Computed values

phi-AgIn2, Ta at the Ag position (TaAg), 1-in-8 replacement by DFT (r2SCAN) -> average DOS within approximately ±0.4 eV of the Fermi level 0.451 states/eV per atom
ordered Mg0.25Hg0.5Zn0.25S (space group R3m, No. 160), Ga at the Zn position (GaZn), 1-in-4 replacement by DFT (PBEsol) -> substitutional energy 0.85 eV
Zr2Ni4GaSb (space group P-3m1, No. 164) by DFT (PBEsol) -> average DOS within approximately ±0.2 eV of the Fermi level 0.549 states/eV per atom, polycrystalline shear modulus in the Voigt-Reuss-Hill approximation 72.82 GPa, VRH Young's modulus 190.6 GPa, c11 277.7 GPa, c12 135.9 GPa, c13 108.0 GPa
SnSeTe (space group C2/m, No. 12), (110) slab, slab thickness = 11.4 Å by DFT (PBEsol) -> average nearest-neighbor distance ⟨dNN⟩ 2.729 Å, height difference between the highest and lowest nuclei in the film 10.27 Å, min. internuclear distance 2.592 Å
ordered Cs0.5Rb0.5CuF3 (space group I422, No. 97) by PET-MAD-S 1.6 (machine-learned potential) -> bulk modulus B 40 GPa
La5Ir2Sb (space group Fmmm, No. 69), Pb at the Sb position (PbSb), 1-in-4 replacement by DFT (PBEsol) -> unit-cell parameter a 11.37 Å, cell length b 11.38 Å, unit-cell parameter c 13.76 Å, ⟨d⟩ from the doped site to its 10 NNs 3.431 Å, per-atom volume change ΔV/V0 0.536 %
Cu3Si (space group P6_3/mmc, No. 194), (0001) slab, slab thickness = 10.2 Å by HSEsol (remark: doubtful: it includes the strain energy of another functional's geometry) -> surface energy σ 1.39 J m-2
HfTa2NbC4 (space group Pmm2, No. 25), Ti at the Ta position (TiTa) (site 2 of 2), 1-in-8 replacement by MACE-MPA-0 (machine-learned potential) -> substitutional energy -0.55 eV
TaNi2 (space group Fmmm, No. 69) by hybrid DFT (HSE06) -> computed energy gap 0.00 eV
pyroxene NaMnGe2O6 by HISS -> computed max. energy gap near EF 3.847 eV, computed energy of the lowest unoccupied state relative to the highest occupied state 3.847 eV, largest local magnetic moment (spin contribution) 3.511 Bohr magnetons; vs measured: ordered moment = 1.92 μB (for Mn, 3 K, neutron powder diffraction)
In6P2As3Sb (space group P1, No. 1), neutral vacancy on the In sublattice (VIn) (site 6 of 6), 24-atom supercell, referenced to the pure elements by r2SCAN+D3(BJ) -> energy of formation 3.69 eV
Rb2MgCl2Br2 (space group I4/mmm, No. 139), (100) slab, slab thickness = 5.0 Å by hybrid DFT (HSE06) -> surface energy σ 0.16 J m-2
SnSSe (space group C2, No. 5), neutral Se on the S site (SeS), supercell size: 36 atoms by hybrid DFT (HSE06) -> computed max. energy gap near EF 2.309 eV, computed energy of the lowest unoccupied state relative to the highest occupied state 2.309 eV; vs measured: SnSSe (alloy, P-3m1): band gap = 1.59 eV (nanostructure, diffuse reflectance)
Co6Fe3AlIn2 (space group Immm, No. 71) by DFT (r2SCAN) -> volume per atom 12.5 Å3/atom
A15 Cr3Si, Ag at the Cr position (AgCr), 1-in-24 replacement by r2SCAN+rVV10 -> substitutional energy 3.50 eV
CaWO4 (space group C2/c, No. 15), Nb at the W position (NbW), 1-in-4 replacement by hybrid DFT (HSE06) -> computed max. energy gap near EF 4.549 eV, computed energy of the lowest unoccupied state relative to the highest occupied state 0.457 eV, net spin magnetisation per cell 1 Bohr magnetons, largest local magnetic moment (spin contribution) 0.328 Bohr magnetons
Cr5Pt3 (space group Cmmm, No. 65), Fe at the Pt position (FePt) (next to 8 Cr and 4 Pt), 1-in-12 replacement by DFT (PBEsol) (remark: doubtful) -> substitutional energy 1.09 eV
Ga, (010) film, about 12 Å thick by DFT (r2SCAN) -> computed energy gap 0.00 eV
Zn3Al (space group P4/mmm), neutral Al vacancy, 32-atom cell, Al-rich by hybrid DFT (HSE06) (remark: doubtful: it includes the strain energy of another functional's geometry) -> energy of formation 0.18 eV
ScNbRuRh (space group F-43m, No. 216) by hybrid DFT (HSE06) (remark: doubtful: it includes the strain energy of another functional's geometry) -> ΔHf -0.70 eV atom⁻¹
Fe2Ni3 (space group C2/m) by r2SCAN+rVV10 -> volume per atom 11.0 Å3/atom
Mg2Y3Au2AgIn (space group Amm2, No. 38) by hybrid DFT (HSE06) -> computed energy gap 0.00 eV
CaSn4Se5 (space group Immm), Bi substituting for Sn (site 2 of 2), 1 in 12 by hybrid DFT (HSE06) -> computed energy of the lowest unoccupied state relative to the highest occupied state 0.000 eV
BeSe8 (space group P1, No. 1), pair in the middle configuration by HSE06+D3(BJ) (remark: doubtful: it includes the strain energy of another functional's geometry) -> pair interaction energy (negative = attractive) -1.318 eV
NbMoCu2Al8 (space group P312, No. 149), neutral vacancy on the Al sublattice (VAl) (next to 6 Al, 3 Cu and 3 Nb), 36-atom supercell, referenced to the pure elements by PET-MAD-S 1.6 (machine-learned potential) -> energy of formation 1.26 eV
InSb (space group P4_2/mnm, No. 136), (101) slab, slab thickness = 12.0 Å by DFT (LDA) -> computed energy gap 0.58 eV; vs measured: bulk InSb (sphalerite, F-43m): band gap = 0.17 eV (300 K, direct)
Pb4CdTe5 (space group C2/m, No. 12), Al at the Pb position (AlPb) (site 2 of 2), 1-in-12 replacement by DFT (r2SCAN) -> substitutional energy 0.92 eV
Sr3Lu4O9 (space group R3, No. 146) by DFT (r2SCAN) -> ΔHf -3.53 eV atom⁻¹
double perovskite LiLa2RuO6, neutral Li on the La site (LiLa), 40-atom supercell, referenced to the pure elements by hybrid DFT (HSE06) (remark: not the ground state; doubtful: it includes the strain energy of another functional's geometry) -> energy of formation 8.64 eV
Sc2Si3 (space group Fdd2) by TM -> average DOS within approximately ±0.4 eV of the Fermi level 0.385 states/eV per atom
Sc2Hf3N4 (space group P-3m1, No. 164), (10-11) slab, slab thickness = 10.8 Å by DFT (PBEsol) -> surface energy σ 2.40 J m-2
ordered CuIn0.5Al0.5Se2 (space group I-42m, No. 121), (100) slab, slab thickness = 5.7 Å by HSE12 -> ionization energy 5.65 eV